DFT results

## TaNbCN in P3m1, -2.4% uniaxial strain along [0001]
RPBE results
DOS within ~0.2 eV of E<sub>F</sub>: 0.492 states/eV per atom
Fermi-surface average of v<sub>F</sub>: 3.861 10⁵ m/s

## HfN<sub>2</sub>OTi<sub>2</sub> in I4mm, no. 107, (001) plane strained biaxially by -4.5%, remaining dimensions unchanged
LDA results
DOS within ~0.2 eV of E<sub>F</sub>: 0.371 states/eV per atom
total energy per atom referenced to zero strain: 111.0 meV/atom
avg. in-plane stress (+ = tension): -44.05 GPa

## fluorite-type nickel disilicide, [001]–[110] shear strain: +2.25%
GGA-PBE results
DOS within ~0.2 eV of E<sub>F</sub>: 0.306 states/eV per atom
Fermi-surface average of v<sub>F</sub>: 6.710 10⁵ m/s
total energy per atom referenced to zero strain: 1.585 meV/atom
shear stress σ<sub>s</sub>: 1.718 GPa

## MoN<sub>2</sub>W in P6<sub>3</sub>/mmc, no. 194, uniaxial strain ε = +2% along [1-100]
LDA results
DOS within ~0.2 eV of E<sub>F</sub>: 0.363 states/eV per atom
uniaxial tensile stress (negative in compression): 10.38 GPa

## L12 Fe3Ga in Pm-3m
WC results
DOS within ~0.2 eV of E<sub>F</sub>: 0.438 states/eV per atom
spin polarization near the Fermi level: -36.91 %
max. atomic spin moment m<sub>s</sub>: 2.396 μ_B
expt.: Fe3Ga (Fm-3m): ordered moment = 1.7 μB (for Fe)

## AlGa<sub>2</sub>N<sub>2</sub>Sb in Imm2, no. 44
GGA-PBEsol results
DOS within ~0.2 eV of E<sub>F</sub>: 0.216 states/eV per atom

## CuAl2SnO6 in P-3m1
PBE+D3(BJ) results
DOS within ~0.2 eV of E<sub>F</sub>: 0.309 states/eV per atom
spin polarization near the Fermi level: -90.83 %
max. atomic spin moment m<sub>s</sub>: 0.711 μ_B

## BaPb in Cmcm, no. 63, +1.6% (001) biaxial strain
rSCAN results
DOS within ~0.2 eV of E<sub>F</sub>: 0.375 states/eV per atom